Within r²SCAN, LuRu<sub>2</sub>B<sub>2</sub> (space group Fddd, orthorhombic) is found to have a volume per atom of 14 Å³/atom. Within HSE, ZnBe<sub>4</sub>S<sub>5</sub> (space group R3m, rhombohedral) is found to have a volume per atom of 15 Å³/atom. Mg3Sn2P4Te (space group P1) was studied in r2SCANh, where its volume per atom equals 26 Å³/atom. Within r2SCAN+rVV10, CuAs<sub>2</sub>O<sub>4</sub> (space group P4<sub>2</sub>/mbc, tetragonal) is found to have a volume per atom of 14 Å³/atom. As measured, CuAs2O4 (P42/mbc) has a volume of 14.69 Å³/atom (diffraction). TiNiAl (space group P-62m, hexagonal) was studied in r²SCAN, where its volume per atom equals 14 Å³/atom. Within r²SCAN, W3MoTcN3 (space group P3m1) is found to have a volume per atom of 11 Å³/atom. Within r2SCAN+rVV10, LiSrBr<sub>3</sub> (space group Pnma, orthorhombic) is found to have a volume per atom of 27 Å³/atom. Mg<sub>2</sub>AlSi<sub>2</sub>N<sub>5</sub> (space group Cc, monoclinic) was studied in r²SCAN, where its volume per atom equals 11 Å³/atom. Cs<sub>2</sub>NiCoO<sub>4</sub> (space group I-4, tetragonal) was studied in r2SCAN+U, where its volume per atom equals 18 Å³/atom. MnFeSn<sub>4</sub> (space group I422, tetragonal) was studied in r²SCAN, where its volume per atom equals 20 Å³/atom. ThMnGe2 (space group Cmcm) was studied in r²SCAN, where its volume per atom equals 20 Å³/atom. ZrTiSi (space group I4/mmm) was studied in r²SCAN, where its volume per atom equals 18 Å³/atom. Within r²SCAN, BaSi(BO3)2 (space group R-3c) is found to have a volume per atom of 11 Å³/atom. Cu<sub>2</sub>AsO<sub>4</sub> (space group I-42m, tetragonal) was studied in r²SCAN, where its volume per atom equals 12 Å³/atom. TlCa2BiO6 (space group P21/c) was studied in r²SCAN, where its volume per atom equals 14 Å³/atom. K<sub>2</sub>(H<sub>2</sub>SO<sub>4</sub>)(HSO<sub>4</sub>)<sub>2</sub> (space group Fdd2, orthorhombic) was studied in r2SCAN+rVV10, where its volume per atom equals 14 Å³/atom. Cs<sub>2</sub>PSe<sub>5</sub> (space group P-1, triclinic) was studied in r2SCAN+rVV10, where its volume per atom equals 35 Å³/atom. CoMn<sub>2</sub>F<sub>6</sub> (space group C2/c, monoclinic) was studied in r2SCAN+U, where its volume per atom equals 12 Å³/atom. Fe<sub>2</sub>P<sub>2</sub>O<sub>7</sub> (space group P2<sub>1</sub>/c, monoclinic) was studied in r2SCAN+U, where its volume per atom equals 11 Å³/atom. When Fe2P2O7 (P21/c) is measured, the volume is 11.11 Å³/atom (298 K, diffraction). Within GGA-PBE, KNa<sub>4</sub> (space group I4/mmm, tetragonal) is found to have a volume per atom of 46 Å³/atom. MnFe<sub>2</sub>N (space group C222<sub>1</sub>, orthorhombic) was studied in r²SCAN, where its volume per atom equals 11 Å³/atom. Na<sub>2</sub>CdO<sub>2</sub> (space group Pna2<sub>1</sub>, orthorhombic) was studied in HSE, where its volume per atom equals 14 Å³/atom. Within GGA-PBE, LuOBr (space group R-3m, rhombohedral) is found to have a volume per atom of 22 Å³/atom. When LuOBr (P4/nmm) is measured, the volume is 19.73 Å³/atom (293 K, diffraction). Rb<sub>2</sub>CuRhCl<sub>6</sub> (space group Fm-3m, cubic) was studied in r2SCAN+rVV10, where its volume per atom equals 23 Å³/atom.